When TaRu (space group Cmmm) is calculated with PET-OMAD-S (machine-learned potential), the volume per atom is 15.5 Å3/atom. In the lab, TaRu (P4/mmm) shows a volume of 15.96 Å³/atom (diffraction).